DFT results

CsBiBr2F2 [P4/mmm] | DFT-r2SCAN | average volume per atom: 32.9 A^3/atom
LiScIn2F6 [Fm-3m] | r2SCAN+rVV10 | average volume per atom: 14.1 A^3/atom
MgPdF6 [#148] | DFT-r2SCAN | average volume per atom: 12.0 A^3/atom; vs measured: volume 12.06 Å³/atom (diffraction)
Tl2ZnS4 [#82] | r2SCAN+rVV10 | average volume per atom: 24.4 A^3/atom